Calculated properties

Formula & Space group & Case & Theory & Remark & Enthalpy of formation [eV/atom] & experimental value \\
\hline
ordered Ga$_{0.5}$In$_{1.5}$O$_3$ & R3 & - & DFT-LDA & - & -1.99 & - \\
AuCo$_2$ & I4/mmm & - & DFT-LDA & doubtful: it includes the strain energy of another functional's geometry & 0.24 & - \\
CuIr$_2$FeTi$_4$ & R$\bar{3}$m & - & DFT (PBEsol) & - & -0.59 & - \\
Cd$_3$Nb & Pm$\bar{3}$m & - & MACE-MPA-0 (machine-learned potential) & - & 0.15 & - \\
Al3N2P & Imm2 & - & PET-OMat-S (machine-learned potential) & - & -0.99 & - \\
NiPdPt$_2$Si$_4$ & Pm & - & PET-OMat-S (machine-learned potential) & - & -0.58 & - \\
eta2-CuAl & - & - & PET-MAD-S 1.6 (machine-learned potential) & - & -0.23 & formation enthalpy = -9.8 kcal/mol (298 K) \\
CoYSrO$_4$ & Cmmm & Amm2 ordered phase, 67% dissimilar pairs & PW91 & doubtful: it includes the strain energy of another functional's geometry & -2.52 & - \\
InAuO$_2$ & P4mm & - & MACE-MPA-0 (machine-learned potential) & doubtful: it includes the strain energy of another functional's geometry & -0.47 & - \\
SnO & Fm$\bar{3}$m & - & DFT-LDA & doubtful: it includes the strain energy of another functional's geometry & -1.04 & SnO (tetragonal, P4/nmm): formation enthalpy = -286 kJ/mol \\
LaYAl2O6 & R32 & - & DFT-LDA & doubtful: it includes the strain energy of another functional's geometry & -3.67 & - \\
double perovskite TaAlSr$_2$O$_6$ & Fm$\bar{3}$m & - & SevenNet-0+D3(BJ) (machine-learned potential) & - & -3.21 & - \\
Sn$_6$Ni$_6$Nd & Cmcm & - & DFT (PBE) & - & -0.29 & - \\
InSi$_2$SbO$_8$ & I$\bar{4}$m2 & - & DFT (PBEsol) & - & -2.07 & - \\
V2Mo4Co7 & R-3m & - & DFT (PBE) & - & -0.06 & - \\
NiCu5 & C2/m & - & DFT (PBEsol) & - & 0.00 & - \\
AlGa$_5$N$_6$ & P3m1 & - & PET-OMAD-S (machine-learned potential) & - & -0.76 & - \\
Bi$_2$Sn$_3$ & P$\bar{3}$m1 & - & RPBE & doubtful: it includes the strain energy of another functional's geometry & 0.13 & - \\
M-YTaO4 & C2/c & - & DFT-LDA & doubtful: it includes the strain energy of another functional's geometry & -3.74 & formation enthalpy = -2067 kJ/mol (powder, 298 K, oxide melt solution calorimetry) \\
Co$_3$La$_7$ & P6$_3$mc & - & r2SCAN meta-GGA & - & 0.00 & - \\
VHf$_3$SSe$_7$ & - & 2D form & BLYP & doubtful: it includes the strain energy of another functional's geometry & -1.18 & - \\
VFeMg$_2$O$_6$ & P4/mmm & - & DFT (PBEsol) & - & -1.88 & - \\
SbAlP$_2$ & R3m & - & DFT (PBEsol) & - & -0.03 & - \\
PbSnS$_4$ & I$\bar{4}$ & - & DFT (PBEsol) & - & -0.14 & - \\
TiSi3O8 & Immm & - & MACE-MPA-0 (machine-learned potential) & - & -2.83 & - \\
Mg5S4Se & I-4m2 & - & RPBE & - & -1.36 & - \\
GaInSeTe & Fmmm & - & PET-OMAD-S (machine-learned potential) & - & -0.36 & - \\
CsTeSeO$_6$ & Imma & - & SevenNet-l3i5 (machine-learned potential) & - & -0.93 & - \\
tetragonal PrNi10Ge2 & P4/nmm & - & DFT (PBE) & - & -0.28 & - \\
CuSnO2 & - & sheet & PBE+D3(BJ) & - & -0.74 & - \\
Ag2HgSnSe4 & I-42m & - & vdW-DF-C09 & - & -0.13 & - \\
ordered Sc$_{0.875}$In$_{0.125}$N & R$\bar{3}$m & - & PET-OMat-S (machine-learned potential) & - & -1.68 & - \\